DFT results

Measurements on MoSSe (P3m1) find a = 3.25 Å (film, 1 layer, 13 K, STM height profile). We ran r2SCAN+D3(BJ) on MoSSe (P3m1) and found that its density is 5.993 g/cm³, its mean nearest-neighbour distance is 2.445 Å, its cell parameter a is 3.234 Å and its length of lattice vector c is 25.32 Å.

When FeB<sub>2</sub>N<sub>3</sub> (R32) (opposite spins on successive (10-10) layers) is calculated with DFT-LDA (remark: doubtful: it includes the strain energy of another functional's geometry), the energy relative to the ferromagnetically initialized state is -48.83 meV per Fe atom.

Experiment gives unstrained HfRe2 (C14, P63/mmc) a band gap of 0 eV (a metal, no gap). We ran DFT (PBEsol) on HfRe2 (P63/mmc) (+1.5% biaxial strain in the (0001) plane, other dimensions held) and found that its theoretical energy gap is 0.00 eV.

We ran PET-OMat-S+D3(BJ) (machine-learned potential) on YTaO<sub>4</sub> (P2<sub>1</sub>) ((001) in-plane biaxial strain of +2%, no out-of-plane cell relaxation) and found that its energy difference ΔE with respect to the unstrained lattice is 13.19 meV per atom and its ⟨σ<sub>∥</sub>⟩ (tension positive) is 8.377 GPa.

When Co<sub>3</sub>Cu (P-3m1) (+1.5% biaxial strain parallel to (11-20)) is calculated with MEAM (force field), the cell volume per atom is 11.5 A^3/atom.

We ran DFT (PBEsol) on Sc<sub>2</sub>GaAlO<sub>6</sub> (P-6m2) (remark: without LO-TO splitting) and found that its highest-frequency Γ mode without LO–TO splitting is 742 cm^-1.

When HfSnO<sub>4</sub> (P-4m2) is calculated with DFT (PBE) (remark: without LO-TO splitting), the highest-frequency Γ mode without LO–TO splitting is 666 cm^-1.

When a sheet of SrZrTe6 is calculated with DFT (PBEsol) (remark: doubtful), the WF is 4.39 eV.

We ran DFT (PBEsol) on BaSrTi2O6 (R3m) (-0.75% biaxial strain in the (0001) plane) and found that its (0001) out-of-plane strain is 0.334 %.

Experimentally, Fe2As (P4/nmm) has an ordered moment of 2.05 μB (for Fe, 290 K, Fe II site). We ran SCAN on Fe2As (P4/nmm) (spins alternating (100) planes) and found that its DOS near E<sub>F</sub> (about ±0.2 eV) is 0.867 states/eV per atom and its largest on-site spin moment is 2.673 μ_B.

When YAuO<sub>2</sub> (P6<sub>3</sub>/mmc) (+1.5% biaxial strain parallel to (0001)) is calculated with DFT (PBE), the static relative permittivity is 12.9.

When SrPd<sub>2</sub>Ge<sub>2</sub> (I4/mmm) is calculated with PET-OMat-S (machine-learned potential), the cell volume per atom is 20.5 A^3/atom.

When YSbTe<sub>4</sub> (P-6m2) (at p = 3 GPa) is calculated with DFT (PBEsol), the theoretical energy gap is 0.00 eV.

When InGaSSe (R3m) is calculated with PBE+D3(BJ), the cell volume per atom is 25.1 A^3/atom.

We ran r2SCAN+D3(BJ) on SrIn (Pm-3m) and found that its DOS near E<sub>F</sub> (about ±0.2 eV) is 0.513 states/eV per atom and its average Fermi velocity is 8.521 10⁵ m/s.

When Bi<sub>3</sub>Sb<sub>5</sub> (R3m) is calculated with MACE-MPA-0+D3(BJ) (machine-learned potential), the Voigt–Reuss–Hill shear modulus is 11.10 GPa, the VRH Young's modulus is 29.67 GPa, the second-order elastic constant C<sub>11</sub> is 62.81 GPa, the second-order elastic constant C<sub>12</sub> is 23.51 GPa, the second-order elastic constant C<sub>13</sub> is 23.36 GPa and the second-order elastic constant C<sub>33</sub> is 28.70 GPa.